Simulation summary

- Ge3Si2C3 (Pm), +1.6% biaxial strain in the (100) plane: GFN1-xTB (tight binding) calculated band gap 0.00 eV
- W3ReS4Se4 (P3m1, No. 156), 4 GPa: r2SCAN+rVV10 calculated band gap 0.00 eV
- CdMnO$_2$ (C2/m, No. 12), under uniaxial strain of -0.8% in the [100] direction: GGA-PBE largest spin moment on one atom 4.359 μB, energy relative to the unstrained cell 0.286 meV/atom, uniaxial stress, positive in tension -0.819 GPa
- C$_2$HfO$_8$Zr (I$\bar{4}$m2, No. 119), at 3 gigapascals: GGA-PBEsol volume 9.1 Å³/atom
- pyrite-type magnesium ditelluride (Pa$\bar{3}$, No. 205), -0.75% biaxial strain parallel to (111): PET-OMat-S+D3(BJ) (machine-learned potential) volume 28.1 Å³/atom; vs experimental value: unstrained MgTe2 (Pa-3): volume 28.89 Å³/atom (diffraction)
- Ga$_2$SSe (R3m, No. 160): PBE+D3(BJ) mean electron mass 0.16 m_e
- shandite-type Ni$_3$S$_2$Sn$_2$ (R$\bar{3}$m, No. 166): DFT-LDA density of states within about 0.2 eV of the Fermi level 0.488 states/eV per atom
- CoCuInSb (Pmn2$_1$, No. 31), -1.2% biaxial strain parallel to (001): PET-OMat-S (machine-learned potential) volume 17.9 Å³/atom
- niobium dioxide (I4$_1$/amd, No. 141), +3% biaxial strain parallel to (001): PET-OMat-S (machine-learned potential) energy relative to the unstrained cell 38.47 meV/atom, mean in-plane stress, positive in tension 15.24 GPa
- GaInN2 (P4/mmm): optB86b-vdW (remark: doubtful) density of states within about 0.2 eV of the Fermi level 0.123 states/eV per atom
- CoMnNi$_5$Pt (Pmmm, No. 47): GGA-PBE density of states within about 0.2 eV of the Fermi level 1.280 states/eV per atom, spin polarisation near the Fermi level -31.38 %, largest spin moment on one atom 3.081 μB
- S$_2$Se$_2$SnZr (P$\bar{3}$m1, No. 164), with the lattice vectors of ZrTiS$_2$Se$_2$: PBE+D3(BJ) density of states within about 0.2 eV of the Fermi level 0.123 states/eV per atom
- PtSTe$_3$Ti, ultrathin sheet, strained -0.75% along both in-plane axes: GGA-PBE density of states within about 0.2 eV of the Fermi level 0.263 states/eV per atom
- LiZrTa (P63/mmc): PET-OMat-S (machine-learned potential) bulk modulus 92 GPa
- Cd$_4$SSe$_2$Te (P3m1, No. 156), +1% biaxial strain parallel to (0001): HSE06 hybrid DFT calculated smallest direct gap 0.731 eV
- rock-salt CrN (Fm-3m): DFT-LDA (remark: not the ground state; without LO-TO splitting) top optical phonon 322 cm-1; vs experimental value: CrN (Fm-3m): highest zone-centre phonon 403 cm⁻¹ (film, 300 K, far-infrared ellipsometry)
- CoAuSn8 (C222): SevenNet-0 (machine-learned potential) shear modulus (Hill average) 9.34 GPa, Young's modulus (Hill average) 26.43 GPa, Poisson's ratio (Hill average) 0.414, longitudinal speed of sound in a polycrystal 2.804 km/s, transverse speed of sound in a polycrystal 1.072 km/s, elastic Debye temperature 124.4 K
- Cd$_4$S$_3$Se$_3$Zn$_2$ (P3m1, No. 156), +1.5% equibiaxial strain in (0001), other strain components zero: GGA-PBE mean distance to the nearest neighbour 2.545 Å, shortest distance from S to its first shell of neighbours 2.369 Å, longest distance from S to its first shell of neighbours 2.591 Å
- AlGaN$_4$Sc$_2$ (P4/mmm, No. 123): GGA-PBE volume 10.5 Å³/atom
- pyrite-type ruthenium disulfide (Pa$\bar{3}$, No. 205): GGA-PBE shear modulus (Hill average) 122.2 GPa, Young's modulus (Hill average) 296.9 GPa, elastic constant C11 403.4 GPa, elastic constant C12 58.28 GPa, elastic constant C44 96.74 GPa
- Co$_2$Fe$_3$Pd$_2$ (R3m, No. 160): DFT-LDA volume 11.7 Å³/atom
- tungsten diselenide, ultrathin sheet, strained -0.5% along both in-plane axes: Stillinger-Weber (force field) (remark: without LO-TO splitting) top optical phonon 363 cm-1
- calcium sulfate (F$\bar{4}$3m, No. 216), at 1 gigapascals: GGA-PBEsol mean electron mass 0.71 m_e
- MoSi2-type CuHf$_2$, +0.8% biaxial strain parallel to (001): SevenNet-l3i5 (machine-learned potential) volume 18.8 Å³/atom; vs experimental value: unstrained CuHf2 (I4/mmm): volume 18.64 Å³/atom (diffraction)